First-principles data

Formula; Space group; Case; Method; Remark; Result; lab value
Sr6TiO8; Fm-3m; -; GW (G0W0@PBEsol); -; "calculated width of the largest electronic gap close to EF 4.686 eV; calculated E_LUMO − E_HOMO 4.686 eV"; -
chalcopyrite cadmium germanium arsenide; -; -; HSE06; -; "calculated width of the largest electronic gap close to EF 0.506 eV; calculated E_LUMO − E_HOMO 0.506 eV"; band gap = 0.57 eV
orthorhombic AgCNS; Pnnm; Fe substituting for Ag, 1 in 8; HSE06; -; "calculated width of the largest electronic gap close to EF 2.255 eV; calculated E_LUMO − E_HOMO 2.255 eV; total spin moment per cell 3 μ_B; maximum atom-resolved spin moment 2.739 μ_B"; AgCNS (C2/c): band gap = 3.4 eV (powder, nanostructure, diffuse reflectance)
LiNbO3-type zinc metastannate; -; -; GW (G0W0@HSE06); -; "calculated width of the largest electronic gap close to EF 3.615 eV; calculated E_LUMO − E_HOMO 3.615 eV"; band gap = 3.4 eV
ordered Mg0.75Zn0.25O; P-43m; neutral Zn-on-Mg antisite defect, 32-site supercell; r2SCAN; -; "calculated width of the largest electronic gap close to EF 3.061 eV; calculated E_LUMO − E_HOMO 3.061 eV"; -
RaCd2P2; P-3m1; Ge-on-P substitution, on 1 of 12 sublattice sites; rSCAN; doubtful: the moment doesn't fit the electron count, so bands are partly filled on this k-mesh; "calculated width of the largest electronic gap close to EF 0.612 eV; calculated E_LUMO − E_HOMO 0.000 eV"; -
GaAlSb2; C222; neutral Ga-on-Al antisite (site 2 of 2), 24-atom cell; AM05; -; "calculated width of the largest electronic gap close to EF 0.491 eV; calculated E_LUMO − E_HOMO 0.491 eV"; -
KF (potassium fluoride); Pm-3m; -; HSE06; -; "calculated width of the largest electronic gap close to EF 8.569 eV; calculated E_LUMO − E_HOMO 8.569 eV"; KF (rock-salt, Fm-3m): band gap = 11.0 eV (approximate)
theta-aluminium oxide; -; P-on-O substitution (site 1 of 3), on 1 of 36 sublattice sites; DD-RSH-CAM; doubtful; calculated width of the largest electronic gap close to EF 3.328 eV; undoped Al2O3 (θ, C2/m): band gap = 7.4 eV
Sc4In3AlN8; Pm; neutral Al-on-In antisite (site 2 of 3), 32-atom cell; B3PW91; -; "calculated width of the largest electronic gap close to EF 2.546 eV; calculated E_LUMO − E_HOMO 2.546 eV"; -
CaMg2AsBi; P3m1; Ge substituting for Bi, 1 in 9; HSE06; -; "calculated width of the largest electronic gap close to EF 1.096 eV; calculated E_LUMO − E_HOMO 0.000 eV"; -
CsYIn2Br6; R3; neutral In vacancy (site 2 of 2), 30-atom cell; HSE06; -; "calculated width of the largest electronic gap close to EF 2.093 eV; calculated E_LUMO − E_HOMO 1.018 eV; total spin moment per cell 1 μ_B; maximum atom-resolved spin moment 0.380 μ_B"; -
LiAg2SbS4; I-4; -; HSE06; -; "calculated width of the largest electronic gap close to EF 1.858 eV; calculated E_LUMO − E_HOMO 1.858 eV"; -
Ba2LaNbO6; C2/m; Ni-on-Nb substitution, on 1 of 4 sublattice sites; r2SCAN+rVV10; -; "calculated width of the largest electronic gap close to EF 1.412 eV; calculated E_LUMO − E_HOMO 0.154 eV"; -
Li3ClI2; Imm2; Te-on-I substitution, on 1 of 10 sublattice sites; r2SCAN; -; "calculated width of the largest electronic gap close to EF 3.136 eV; calculated E_LUMO − E_HOMO 1.032 eV"; -
alpha-tungstic oxide; P4/nmm; -; rev-vdW-DF2+U; -; "calculated width of the largest electronic gap close to EF 0.505 eV; calculated E_LUMO − E_HOMO 0.505 eV"; WO3 (monoclinic I (γ-WO3), P21/c): band gap = 2.79 eV (powder, sheet-like crystals, mainly {002} facets)